Simulation summary

| crystal | space group | case | theory | result | experiment |
|---|---|---|---|---|---|
| hexagonal tantalum(V) oxide | - | - | r²SCAN | cell volume per atom 12.6 Å^3/atom | Ta2O5 (Pmmm): volume = 12.73 Å³/atom (diffraction) |
| Bi₂SnTe₄ | R-3m | - | r²SCAN+rVV10 | D_calc 7.29 g/cc; decomposition energy (negative if stable) 0 meV per atom; E_coh per atom 2.93 eV atom⁻¹ | density = 7.49 g/cm³ (trigonal, calculated from lattice parameters) |
| BaSc(BO₃)(CO₃) | P2₁/m | - | r²SCAN | E_form -2.83 eV atom⁻¹ | - |
| Tl2WO4 | P-3m1 | - | HSE06 | computed bandgap energy 4.43 eV | - |
| Cs2Ta3I6Cl3 | C2/m | - | rev-vdW-DF2 | E_form -1.03 eV atom⁻¹ | - |
| YLF (lithium yttrium fluoride) | - | - | PBE | computed bandgap energy 7.94 eV | band gap = 10.48 eV |
| Lu2NiTiO6 | R3 | - | r²SCAN+U | cell volume per atom 11.5 Å^3/atom | - |
| LuBiSe₃ | Cmc2₁ | - | r²SCAN+rVV10 | E_form -1.22 eV atom⁻¹ | - |
| VCuGa | Cmcm | no spin | r²SCAN | D_calc 7.85 g/cc; E_coh per atom 3.92 eV atom⁻¹; density of states at the Fermi level 0.415 per eV per atom | - |
| Cs2AgAuBr6 | I4/mmm | - | PBE | D_calc 4.73 g/cc; decomposition energy (negative if stable) -15 meV per atom; E_coh per atom 2.47 eV atom⁻¹ | - |
| RbKIF₂ | I4/mmm | - | r²SCAN | computed bandgap energy 1.44 eV | - |
| dimanganese trioxide | Immm | - | r²SCAN linear response, Monte Carlo | Néel temperature from linear-response theory 445 K | Mn2O3 (α, Ia-3): Néel temperature = 80 K |